Simulation summary

1. kesterite-type SnZnCu2Se4, under uniaxial strain of -2% in the [100] direction: r2SCAN meta-GGA lattice constant c 11.47 Å, density 5.657 g/cm³, mean distance to the nearest neighbour 2.437 Å, shortest distance from Zn to its first shell of neighbours 2.460 Å, longest distance from Zn to its first shell of neighbours 2.460 Å, mean transverse strain 0.777 %; vs measured: unstrained SnZnCu2Se4 (I-4): a = 5.688, c = 11.338 Å (XRD); unstrained SnZnCu2Se4 (tetragonal, I-4): density 5.689 g/cm³
2. tetragonal Co4AgRu5 intermetallic (P4/mmm), under uniaxial strain of +1% in the [100] direction: DFT (PBEsol) lattice constant c 18.38 Å, density 11.30 g/cm³, mean distance to the nearest neighbour 2.524 Å, shortest distance from Ag to its first shell of neighbours 2.590 Å, longest distance from Ag to its first shell of neighbours 2.868 Å, mean transverse strain -0.305 %
3. tetragonal lead magnesium sulfide Pb3Mg2S5 (I4/mmm): HSE06 hybrid DFT (remark: doubtful: two programs disagree under PBEsol) lattice constant c 28.13 Å
4. scheelite-type WBaO4 (I41/a), under biaxial strain of -1% in the (100) plane: HSE06 hybrid DFT lattice constant c 12.59 Å, density 6.342 g/cm³, mean distance to the nearest neighbour 1.940 Å, shortest distance from O to its first shell of neighbours 1.782 Å, longest distance from O to its first shell of neighbours 1.784 Å, strain normal to the (100) plane 1.048 %; vs measured: unstrained WBaO4 (I41/a): a = 5.604, c = 12.708 Å (X-ray powder diffraction); unstrained WBaO4 (tetragonal, I41/a): density 6.4 g/cm³
5. gurimite (V2Ba3O8), under uniaxial strain of +0.5% in the [1-100] direction: r2SCAN meta-GGA lattice constant c 21.32 Å, density 5.144 g/cm³, mean distance to the nearest neighbour 1.932 Å, shortest distance from V to its first shell of neighbours 1.703 Å, longest distance from V to its first shell of neighbours 1.722 Å, mean transverse strain -0.143 %; vs measured: unstrained V2Ba3O8 (hexagonal, R-3m): density 5.14 g/cm³ (298 K); unstrained V2Ba3O8 (R-3m): a = 5.781, c = 21.289 Å (powder X-ray diffraction)
6. tetragonal calcium tungsten manganese phosphide CaWMnP2 (I-4m2), under uniaxial strain of +1% in the [100] direction: DFT (PBEsol) lattice constant c 10.47 Å, density 7.004 g/cm³, mean distance to the nearest neighbour 2.505 Å, shortest distance from W to its first shell of neighbours 2.368 Å, longest distance from W to its first shell of neighbours 2.374 Å, mean transverse strain -0.425 %
7. hexagonal manganese cobalt germanide MnCoGe (P63/mmc), under uniaxial strain of -2.25% in the [11-20] direction: DFT (PBEsol) lattice constant c 5.035 Å, density 8.886 g/cm³, mean distance to the nearest neighbour 2.372 Å, shortest distance from Co to its first shell of neighbours 2.299 Å, longest distance from Co to its first shell of neighbours 2.665 Å, mean transverse strain 0.724 %; vs measured: MnCoGe (hexagonal Ni2In-type, P63/mmc): a = 4.087, c = 5.316 Å (X-ray diffraction)
8. tetragonal TiCr5Ga2 intermetallic (P-4m2), under uniaxial strain of +1.5% in the [100] direction: r2SCAN meta-GGA lattice constant c 4.563 Å, density 7.433 g/cm³, shortest distance from Ti to its first shell of neighbours 2.271 Å, longest distance from Ti to its first shell of neighbours 2.292 Å, mean transverse strain -0.338 %
9. rhombohedral Sn6AuAg2Ni3Pd3 (R3), under biaxial strain of -1% in the (10-10) plane: r2SCAN meta-GGA lattice constant c 16.32 Å, density 10.02 g/cm³, mean distance to the nearest neighbour 2.631 Å, shortest distance from Ag to its first shell of neighbours 2.698 Å, longest distance from Ag to its first shell of neighbours 2.999 Å, strain normal to the (10-10) plane 1.012 %
10. tetragonal zirconium sulfide ZrS (P4/nmm), under uniaxial strain of +1% in the [100] direction: r2SCAN meta-GGA lattice constant c 5.555 Å, density 5.676 g/cm³, mean distance to the nearest neighbour 2.625 Å, shortest distance from Zr to its first shell of neighbours 2.625 Å, longest distance from Zr to its first shell of neighbours 2.868 Å, mean transverse strain -0.402 %; vs measured: unstrained ZrS (tetragonal, P4/nmm): a = 3.55, c = 6.31 Å
11. L11 CuPt (R-3m), under biaxial strain of -1.6% in the (10-10) plane: r2SCAN meta-GGA lattice constant c 12.60 Å, density 16.01 g/cm³, mean distance to the nearest neighbour 2.619 Å, shortest distance from Pt to its first shell of neighbours 2.619 Å, longest distance from Pt to its first shell of neighbours 2.737 Å, strain normal to the (10-10) plane 1.497 %; vs measured: unstrained CuPt (L1_1 (rhombohedral, ordered), R-3m): a = 2.7, c = 12.9 Å; unstrained CuPt (hongshiite, R-3m): density 15.75 g/cm³
12. hexagonal Au9InSn2 intermetallic (P-6m2), under biaxial strain of +3% in the (0001) plane: r2SCAN meta-GGA (remark: doubtful: two programs disagree under PBEsol) lattice constant c 21.38 Å
13. Al4ZrTi2O12 (R-3), -3% uniaxial strain along [11-20]: r2SCAN meta-GGA lattice constant c 27.21 Å, density 4.407 g/cm³, mean distance to the nearest neighbour 1.858 Å, shortest distance from Zr to its first shell of neighbours 2.100 Å, longest distance from Zr to its first shell of neighbours 2.111 Å, mean transverse strain 0.943 %
14. IrPdNi4Ge4Si2 (I4mm), +0.8% biaxial strain in the (100) plane: r2SCAN meta-GGA lattice constant c 11.54 Å, density 8.768 g/cm³, mean distance to the nearest neighbour 2.374 Å, shortest distance from Si to its first shell of neighbours 2.307 Å, longest distance from Si to its first shell of neighbours 2.718 Å, strain normal to the (100) plane -0.836 %
15. trigonal Hf3Si2N (P-3m1): DFT (PBEsol) (remark: doubtful) lattice constant c 9.837 Å
16. tetragonal CrCo8 intermetallic (I4/mmm), under uniaxial strain of +0.8% in the [100] direction: DFT (PBEsol) (remark: doubtful) lattice constant c 3.453 Å, density 9.213 g/cm³, mean distance to the nearest neighbour 2.452 Å, shortest distance from Co to its first shell of neighbours 2.451 Å, longest distance from Co to its first shell of neighbours 2.474 Å, mean transverse strain -0.202 %
17. rhombohedral HgKN3O6 (R3): DFT (PBEsol) (remark: doubtful) lattice constant c 9.420 Å
18. CuAl2-type Mo2B, under biaxial strain of +1.5% in the (100) plane: r2SCAN meta-GGA lattice constant c 4.829 Å, density 9.043 g/cm³, mean distance to the nearest neighbour 2.379 Å, shortest distance from Mo to its first shell of neighbours 2.379 Å, longest distance from Mo to its first shell of neighbours 3.087 Å, strain normal to the (100) plane -1.158 %; vs measured: unstrained Mo2B (I4/mcm): a = 5.543, c = 4.735 Å (experimental value quoted from Kiessling); unstrained Mo2B (tetragonal, I4/mcm): density 9.2 g/cm³ (298 K)
19. tetragonal cesium lutetium bismuth sulfide Cs2Lu2Bi2S (I4/mmm), under uniaxial strain of +1.6% in the [100] direction: r2SCAN meta-GGA lattice constant c 19.79 Å, density 6.585 g/cm³, mean distance to the nearest neighbour 3.071 Å, shortest distance from S to its first shell of neighbours 2.581 Å, longest distance from S to its first shell of neighbours 2.631 Å, mean transverse strain -0.284 %
20. tetragonal TiPt2Al5 intermetallic (I4/mmm), under uniaxial strain of +2.4% in the [100] direction: r2SCAN meta-GGA lattice constant c 14.74 Å, density 7.763 g/cm³, mean distance to the nearest neighbour 2.590 Å, shortest distance from Pt to its first shell of neighbours 2.504 Å, longest distance from Pt to its first shell of neighbours 2.921 Å, mean transverse strain -0.553 %
21. Ti3TaAl2C2 (P3m1), +1.5% biaxial strain in the (10-10) plane: r2SCAN meta-GGA lattice constant c 14.01 Å, density 5.853 g/cm³, mean distance to the nearest neighbour 2.314 Å, shortest distance from Ti to its first shell of neighbours 2.099 Å, longest distance from Ti to its first shell of neighbours 2.130 Å, strain normal to the (10-10) plane -0.637 %
22. tetragonal Cr2Sc2Ba3As2O5 (I4/mmm), under biaxial strain of -1% in the (100) plane: r2SCAN meta-GGA lattice constant c 28.67 Å, density 5.566 g/cm³, mean distance to the nearest neighbour 2.344 Å, shortest distance from As to its first shell of neighbours 2.537 Å, longest distance from As to its first shell of neighbours 2.556 Å, strain normal to the (100) plane 0.997 %
23. tetragonal Nb5W4Co intermetallic (P4/mmm), under biaxial strain of -3% in the (100) plane: r2SCAN meta-GGA (remark: not the ground state; doubtful) lattice constant c 15.38 Å, density 13.19 g/cm³, mean distance to the nearest neighbour 2.733 Å, shortest distance from W to its first shell of neighbours 2.744 Å, longest distance from W to its first shell of neighbours 3.310 Å, strain normal to the (100) plane 3.112 %
24. UNi2Ge2 (I4/mmm), +2% biaxial strain in the (100) plane: DFT (PBEsol) lattice constant c 9.783 Å, density 10.64 g/cm³, mean distance to the nearest neighbour 2.486 Å, shortest distance from Ge to its first shell of neighbours 2.339 Å, longest distance from Ge to its first shell of neighbours 2.464 Å, strain normal to the (100) plane -2.449 %; vs measured: unstrained UNi2Ge2 (I4/mmm): a = 4.106, c = 9.464 Å (diffraction)
25. rhombohedral Hf2CrMn3 intermetallic (R-3m), under biaxial strain of +2.4% in the (10-10) plane: DFT (PBEsol) lattice constant c 11.97 Å, density 11.21 g/cm³, mean distance to the nearest neighbour 2.570 Å, shortest distance from Cr to its first shell of neighbours 2.437 Å, longest distance from Cr to its first shell of neighbours 2.466 Å, strain normal to the (10-10) plane -2.655 %
26. tetragonal Ni2Al3 intermetallic (I4/mmm), under uniaxial strain of +1.2% in the [100] direction: r2SCAN meta-GGA lattice constant c 14.10 Å, density 5.287 g/cm³, mean distance to the nearest neighbour 2.460 Å, shortest distance from Al to its first shell of neighbours 2.437 Å, longest distance from Al to its first shell of neighbours 3.001 Å, mean transverse strain -0.507 %; vs measured: unstrained Ni2Al3 (P-3m1): density 4.787 g/cm³ (X-ray)
27. Ca2Au5Al2 (P4/mmm), +1% biaxial strain in the (100) plane: r2SCAN meta-GGA lattice constant c 8.712 Å, density 10.08 g/cm³, mean distance to the nearest neighbour 2.717 Å, shortest distance from Au to its first shell of neighbours 2.519 Å, longest distance from Au to its first shell of neighbours 3.253 Å, strain normal to the (100) plane -1.203 %
28. trigonal Ti4W5 intermetallic (P-3m1), under biaxial strain of +2% in the (10-10) plane: r2SCAN meta-GGA lattice constant c 8.228 Å, density 12.59 g/cm³, mean distance to the nearest neighbour 2.638 Å, shortest distance from Ti to its first shell of neighbours 2.651 Å, longest distance from Ti to its first shell of neighbours 3.205 Å, strain normal to the (10-10) plane -2.260 %
29. triclinic C3H7NO2 (P-1), at 1 GPa: HSE06+D3 (remark: doubtful: two programs disagree under rVV10) lattice constant c 6.978 Å
30. tetragonal barium palladium antimonide BaPd2Sb2 (I4/mmm), under uniaxial strain of +3.6% in the [100] direction: r2SCAN meta-GGA lattice constant c 10.96 Å, density 7.768 g/cm³, mean distance to the nearest neighbour 2.864 Å, shortest distance from Pd to its first shell of neighbours 2.683 Å, longest distance from Pd to its first shell of neighbours 2.733 Å, mean transverse strain -0.982 %; vs measured: unstrained BaPd2Sb2 (ThCr2Si2 type, I4/mmm): a = 4.725, c = 10.772 Å
31. tetragonal AlB4N5 (I-4m2), under biaxial strain of -0.5% in the (100) plane: HSE06 hybrid DFT lattice constant c 19.00 Å, density 3.542 g/cm³, mean distance to the nearest neighbour 1.601 Å, shortest distance from N to its first shell of neighbours 1.575 Å, longest distance from N to its first shell of neighbours 1.590 Å, strain normal to the (100) plane 0.137 %
32. rhombohedral lithium copper bromide Li4CuBr5 (R3m), under uniaxial strain of +2% in the [11-20] direction: HSE06 hybrid DFT lattice constant c 50.26 Å, density 3.280 g/cm³, mean distance to the nearest neighbour 2.518 Å, shortest distance from Cu to its first shell of neighbours 2.489 Å, longest distance from Cu to its first shell of neighbours 2.511 Å, mean transverse strain -0.715 %